Computed values

Calculations on tetragonal LuNi2Si2 in I4/mmm with r2SCAN yield a formation energy of -0.84 eV per atom.
Calculations on orthorhombic BaCsGe4Rh4 in Cmmm with r2SCAN yield a formation energy of -0.63 eV per atom.
With r2SCAN, we obtain for Sr2MnFeO6 in Fm-3m a formation energy of -2.42 eV per atom.
With r2SCAN, we obtain for double perovskite Ba2O6SbSm a formation energy of -2.89 eV per atom.
Calculations on monoclinic Ca2GaO6Pa in P2_1/c with r2SCAN yield a formation energy of -3.18 eV per atom.
Calculations on Ga2TeS2 in I41md with HSE06+D3 yield a formation energy of -0.68 eV per atom.
With r2SCAN+rVV10, we obtain for Sr4SbCl5 in Immm a formation energy of -2.46 eV per atom.
Calculations on rhombohedral Bi2Er2Ni in R3m with PBEsol yield a formation energy of -0.76 eV per atom.
Calculations on KTaO3 in Pm-3m with r2SCAN+rVV10 yield a formation energy of -2.98 eV per atom. Measurements on it find a formation enthalpy of -1408 kJ/mol (perovskite, powder, calorimetry).
Calculations on monoclinic O16Rh3ScV4 in C2/m with r2SCAN yield a formation energy of -2.17 eV per atom.
Calculations on rhombohedral Sn3Te4 in R-3m with r2SCAN+rVV10 yield a formation energy of -0.25 eV per atom.
With PBEsol, we obtain for orthorhombic BaCaS4Si in Pnma a formation energy of -1.61 eV per atom.
Calculations on rhombohedral MgCN2 (magnesium cyanamide) in R-3m with r2SCAN yield a formation energy of -0.75 eV per atom. In the lab, it shows a formation enthalpy of -61 kcal/mol, or -0.661 eV/atom (298 K).
With r2SCAN, we obtain for R-niobium pentoxide a formation energy of -2.88 eV per atom. Experiment gives Nb2O5 (phase not stated) a formation enthalpy of -1910 kJ/mol (298 K).
Calculations on BPSe2S2 in C2 with r2SCAN+rVV10 yield a formation energy of -0.24 eV per atom.
With r2SCAN, we obtain for trigonal GaNi2Sn2 in P-3m1 a formation energy of -0.10 eV per atom.